Within HSE06, Bi2Mn(TeO6)(SeO4)2 (P-31c) is found to have a calculated band gap of 3.41 eV. rhombohedral MgScReN4 (No. 146) was studied in HSE06, where its calculated band gap equals 3.43 eV. Within r²SCAN, rhombohedral Co2CuBeSi4 (No. 166) is found to have a calculated band gap of 0.00 eV. Within G0W0 with spin-orbit coupling, rhombohedral Ga3Al2O6(AsO4) (No. 148) is found to have a calculated band gap of 4.81 eV. Within HSE06+D3, orthorhombic copper dichloride (CuCl2) (No. 58) is found to have a calculated band gap of 2.88 eV. Within r2SCANh, monoclinic CuZn23Mo7TcN32 (No. 8) is found to have a calculated band gap of 1.91 eV. monoclinic lanthanum orthotellurate (La2TeO6) (No. 4) was studied in HSE06, where its calculated band gap equals 4.86 eV. In experiments on La2TeO6 (P212121), the optical gap is 4.3 eV (roughly, at an unstated temperature, from a diffuse-reflectance Tauc plot, on a powder). monoclinic Ca8Cd7As6Se6 (No. 6) was studied in r2SCAN+rVV10, where its calculated band gap equals 0.52 eV. Ba7EuZr2Ti6O24 (R3m) was studied in HSE06, where its calculated band gap equals 1.37 eV. Within HSE06, Ba7Cu8PtSi16O48 (P1) is found to have a calculated band gap of 3.29 eV. triclinic Ca16Hf15TeO48 (No. 1) was studied in PBE0, where its calculated band gap equals 4.89 eV. Within HSE06, monoclinic DyLuCu2O4 (No. 10) (remark: 4f levels left out) is found to have a calculated band gap of 3.83 eV.